KI (Fm-3m), cell parameters taken from RbI by GW (G₀W₀@PBE) -> calculated energy band gap 5.85 eV; vs expt.: unstrained KI (rocksalt, Fm-3m): band gap = 6.2 eV